First-principles data

Q: What does r²SCAN give for Al₄P₃Bi (#121) (on the lattice of Ga4P3Bi)?
A: The elastic constant C33 is 118.1 GPa, the elastic constant C44 is 57.65 GPa, the Poisson's ratio (Hill average) is 0.263, the longitudinal speed of sound in a polycrystal is 6.070 km/s, the transverse speed of sound in a polycrystal is 3.442 km/s and the elastic Debye temperature is 402.8 K.

Q: What does r²SCAN give for mitrofanovite Pt₃Te₄ (at 1 GPa)?
A: The lattice constant a is 4.000 Å, the lattice constant c is 36.19 Å, the density is 10.88 g/cm³ and the mean distance to the nearest neighbour is 2.644 Å.
Measurements on Pt3Te4 (trigonal layered mitrofanovite, R-3m) at ambient pressure find a = 3.99, c = 35.4 Å (single crystal, hexagonal setting, synchrotron X-ray diffraction).

Q: What does LDA give for C₄H₅BrClN₃ (#2) (at 0.5 GPa)?
A: The calculated smallest direct gap is 2.173 eV.

Q: What does r²SCAN give for PbRuO₃ (#194)?
A: The density is 9.388 g/cm³, the mean distance to the nearest neighbour is 2.115 Å, the lattice constant a is 5.643 Å, the lattice constant c is 13.71 Å and the mean distance from the Pb site to its 12 nearest neighbours is 2.823 Å.

Task: estimate the PET-OMat-S (machine-learned potential) result for Sn6Al2PN (C2/m).
Answer: volume 23 Å³/atom

Task: estimate the r²SCAN result for Li₂MnAs₂O₇ (#15).
Answer: magnetic moment 0.0 μB/atom

Q: What does GGA-PBEsol give for LaTiCu2Ni2 (P-3m1)?
A: The volume is 16 Å³/atom.

Task: estimate the HSE result for MoCu (Pmma) (on the lattice of MoIr).
Answer: calculated band gap 0.0 eV

Q: What does SevenNet-0+D3(BJ) (machine-learned potential) give for CsZnCoH₆ (#149)?
A: The volume is 12 Å³/atom.

Q: What does PET-OMat-S (machine-learned potential) give for NbPt₂Co (#123)?
A: The shear modulus (Hill average) is 107.5 GPa, the Young's modulus (Hill average) is 280.5 GPa, the elastic constant C11 is 345.0 GPa, the elastic constant C12 is 195.7 GPa, the elastic constant C13 is 179.2 GPa and the elastic constant C33 is 355.4 GPa.

Q: What does PBEsol+DMFT give for Mo₂Ga₂C (#194)?
A: The largest lasting moment of a d shell in the paramagnet is 0.000 μB, the largest instantaneous moment of a d shell is 1.739 μB and the mass enhancement of the quasiparticles is 1.089.

Q: What does r²SCAN give for Rb₂SiH₆ (#225) (-3% biaxial strain in the (111) plane)?
A: The hole mass (harmonic mean over directions) is 1.390 m_e, the energy relative to the unstrained cell is 3.794 meV/atom and the mean in-plane stress, positive in tension is -1.307 GPa.

Task: estimate the GGA-PBEsol result for BaF₂ (#129) (-1% uniaxial strain along [110]).
Answer: calculated band gap 6.4 eV
In the lab, unstrained BaF2 (Fm-3m) shows a band gap of 10.5 eV.

Q: What does vdW-DF3-opt1 give for HfMnIrGe (F-43m)?
A: The longitudinal speed of sound in a polycrystal is 4.688 km/s, the transverse speed of sound in a polycrystal is 2.245 km/s and the elastic Debye temperature is 308.0 K.

Q: What does MEAM (force field) give for CuZr (#8) (-1.5% uniaxial strain along [001])?
A: The energy relative to the unstrained cell is 1.856 meV/atom and the uniaxial stress, positive in tension is -2.298 GPa.

Task: estimate the MACE-MPA-0 (machine-learned potential) result for Pd2AsTe (P-6m2).
Answer: formation energy -0.3 eV/atom

Q: What does HSE give for Zn₂GeSiAs₄ (#121)?
A: The calculated band gap is 0.5 eV.

Task: estimate the GGA-PBEsol result for CeGa (Cmcm) (+1% biaxial strain in the (001) plane).
Answer: mean Fermi velocity 0.657 10⁵ m/s, spin polarisation near the Fermi level 73.55 %, largest spin moment on one atom 0.598 μB, energy relative to the unstrained cell 1.819 meV/atom and mean in-plane stress, positive in tension 1.120 GPa

Task: estimate the mBEEF result for D88 Ti₅Si₃.
Answer: density of states within about 0.4 eV of the Fermi level 0.644 states/eV per atom

Q: What does rVV10 give for NbSnS₂Se₂ (#164)?
A: The lowest optical phonon at the zone centre (negative if imaginary) is 30.24 cm⁻¹.

Q: What does MGGAC give for HfAl₂F₈ (#12) (on the lattice of HfGa2F8) (remark: doubtful)?
A: The electron effective mass is 3.68 m_e.

Q: What does WC give for InGa₅P₂Sb₄ (#156) (at 4 GPa)?
A: The calculated band gap is 0.0 eV.

Task: estimate the GGA-PBEsol result for ErOF (Cmme).
Answer: lattice constant a 4.741 Å, lattice constant b 4.744 Å, lattice constant c 6.009 Å, density 9.939 g/cm³ and mean distance to the nearest neighbour 2.270 Å
Experimentally, ErOF (phase not stated) has a density of 8.65 g/cm³.

Task: estimate the OFR2 result for Co₃CuNi₄ (#123).
Answer: magnetic moment 1.0 μB/atom